Simulation summary

Experiment gives MgTiO3 (R-3) at ambient pressure a volume of 10.25 Å³/atom (diffraction). With GGA-PBEsol, we obtain for ilmenite-type MgTiO3 (at 10 gigapascals) a V/N of 9.7 Å³/atom.